First-principles data

r2SCAN run on Mo3CoB3 (space group Cmcm), (130) surface, ending in 2 B over Mo2B finished: work function = 4.78 eV
r2SCAN run on Dy2Mo3Si4 (space group P21/c), (001) surface, ending in Dy over 2 Si finished: work function = 3.44 eV
r2SCAN run on (1 0 1) Ho₂SbO₂ surface (space group I4/mmm, #139), half a layer of Sb termination above O finished: work function = 4.14 eV
r²SCAN+rVV10 run on BaCu (space group P63/mmc), (0001) surface, ending in Ba over 2 Cu finished: work function = 2.58 eV [measured: BaCu (P63/mmc): work function 2.5 eV]